First-principles data

According to PBEsol+DMFT, SrNiGeZn2 (#63) has a computed band gap Eg of 0.00 eV. According to HSE06 hybrid DFT, Na3IF2 (P-3m1) has a computed band gap Eg of 2.18 eV. At the HSE06 hybrid DFT level, NbTa2Mo (F-43m) shows a computed band gap Eg of 0.00 eV. At the GLLB-SC level, Mg2Pb4S3Se3 (Cm) shows a computed band gap Eg of 1.28 eV. At the HSE06 hybrid DFT level, TiHfB4 (#71) shows a computed band gap Eg of 0.00 eV. At the HSE06 hybrid DFT level, Zn2PtBaSi (#107) shows a computed band gap Eg of 0.00 eV. According to rVV10, A15 PtV3 has a computed band gap Eg of 0.00 eV. In experiments on it, the band gap is 0 eV (a metal, no gap). According to DFT (PBEsol), MgTiIrIn (F-43m) has a computed band gap Eg of 0.89 eV. According to DD-PBE0, AlNaAsH (#186) has a computed band gap Eg of 3.07 eV. At the DFT-LDA level, GeSiCSn (#115) shows a computed band gap Eg of 0.00 eV. At the HISS+SOC level, Ag2KCsO4 (#5) shows a computed band gap Eg of 3.79 eV. According to HSE06 hybrid DFT, CaKCsH4 (#107) has a computed band gap Eg of 4.21 eV. According to r2SCAN meta-GGA, C54-TiSi2 (+0.8% biaxial strain in the (100) plane) has a computed band gap Eg of 0.00 eV. In experiments on unstrained TiSi2 (face-centred orthorhombic, Fddd), the band gap is 0 eV (a metal, no gap). At the r2SCAN meta-GGA level, NbRhCu4 (F-43m) (at 3 GPa) shows a computed band gap Eg of 0.00 eV. At the DFT-LDA level, MgC2 (#136) shows a computed band gap Eg of 2.25 eV. According to PBE0, Al3Ga2As5 (Imm2) has a computed band gap Eg of 2.71 eV. According to r²SCAN+D3(BJ), W3MoS4O4 (Pm) (-3% uniaxial strain along [100], other dimensions held) has a computed band gap Eg of 1.07 eV. At the GW (G₀W₀@PBEsol) level, PbMgSr2Te4 (#10) shows a computed band gap Eg of 2.51 eV. At the HISS+SOC level, Ni2LaPC (#63) shows a computed band gap Eg of 0.00 eV. At the DD-RSH-CAM+SOC level, GaLuO3 (#155) shows a computed band gap Eg of 6.35 eV. According to PBEsol0, Al3PAs2 (#119) (+0.8% biaxial strain in the (110) plane) has a computed band gap Eg of 2.68 eV. According to RS-DDH, IrPS (#198) has a computed band gap Eg of 2.31 eV. According to rev-vdW-DF2, CaLiAl (P-62m) (on the lattice of CaMgAl) has a computed band gap Eg of 0.00 eV. At the M06-SX level, HfSc2N2 (#166) shows a computed band gap Eg of 0.00 eV.